First-principles data

- Li3TeS3F (space group R3m): HSE volume 20.7 Å³/atom
- SnO2 (stannic oxide) (space group C2/m): HISS volume 12.5 Å³/atom; vs experiment: SnO2 (P42/mnm): volume 11.91 Å³/atom (diffraction)
- GaIr8 (space group I4/mmm): GAM volume 14.4 Å³/atom
- Al4SnSiS2 (space group I-4): r²SCAN volume 23.1 Å³/atom
- HgFe8 (space group I4/mmm): GGA-PBEsol volume 12.3 Å³/atom
- GaSeO (space group P1): rev-vdW-DF2 volume 17.0 Å³/atom
- Ge2S3H2 (space group R-3), (0001) plane strained biaxially by -1.5%: HSE06+D3 volume 21.4 Å³/atom
- TaAs (tantalum arsenide) (space group I41md): GGA-PBEsol volume 17.0 Å³/atom
- marcasite iron(II) disulfide (space group Pnnm): GGA-PBEsol volume 13.1 Å³/atom; vs experiment: volume 13.61 Å³/atom (diffraction)
- GaIn7P2As6 (space group Pmm2): GGA-PBEsol volume 26.8 Å³/atom
- Fe2Zr2Ta3 (space group C2/m), (001) plane strained biaxially by -2.4%: PET-OMAD-S (machine-learned potential) volume 16.6 Å³/atom
- Pd2SrAsP3 (space group Imm2), (010) plane strained biaxially by +1.6%: GGA-PBEsol volume 20.2 Å³/atom
- C2H12Ga2N2 (space group P21/c), at 0.5 GPa: HSE06+D3 volume 9.2 Å³/atom
- FeHf2N (space group P63/mmc): DFT-LDA volume 13.4 Å³/atom
- Li4RbCsAs2 (space group Pmm2): GGA-PBEsol volume 25.3 Å³/atom
- AuFeIBr3 (space group P1): r2SCAN+D3(BJ) volume 32.0 Å³/atom